Simulation summary

r2SCAN predicts that Na2SbB3O8 (P21/c, no. 14) has a volume of 11.0 Å³ per atom. When it is measured, the volume is 11.00 Å³/atom (293 K, diffraction). r2SCAN+rVV10 predicts that Sr2Pd3InSb4 (P-4m2) has a volume of 24.3 Å³ per atom. r2SCAN gives La14Ru3Pt6 (P3m1) a volume of 28.7 Å³ per atom. r2SCAN+U gives Fe2P2O7·2H2O (P21/c, no. 14) a volume of 9.9 Å³ per atom. In experiments on it, the volume is 9.85 Å³/atom (297 K, diffraction). r2SCAN gives YPt6Sb (P4/mmm, no. 123) a volume of 16.9 Å³ per atom. r2SCAN predicts that TaNi2Ir (Cmcm, no. 63) has a volume of 13.0 Å³ per atom. r2SCAN predicts that CoInZrSe3 (Cmcm, no. 63) has a volume of 23.3 Å³ per atom. r2SCAN+rVV10 predicts that SrHfS3 (R-3) has a volume of 25.0 Å³ per atom. r2SCAN gives Ba6PtZn2 (P21/c, no. 14) a volume of 46.0 Å³ per atom. r2SCAN+rVV10 predicts that Tl2US2F2 (C2/m, no. 12) has a volume of 24.0 Å³ per atom. r2SCAN+U+rVV10 gives RbCaCoBr5 (C2/c, no. 15) a volume of 33.9 Å³ per atom. r2SCAN predicts that Sc6RuSb2 (P-62m, no. 189) has a volume of 22.3 Å³ per atom. r2SCAN predicts that K3AgHf3S8 (R-3m, no. 166) has a volume of 24.2 Å³ per atom. r2SCAN predicts that TaVAl (Amm2, no. 38) has a volume of 15.4 Å³ per atom. r2SCAN gives Y3Ir2Ag (P4/mmm, no. 123) a volume of 21.2 Å³ per atom. r2SCAN predicts that La11Cu4Si6 (C2/m) has a volume of 26.5 Å³ per atom.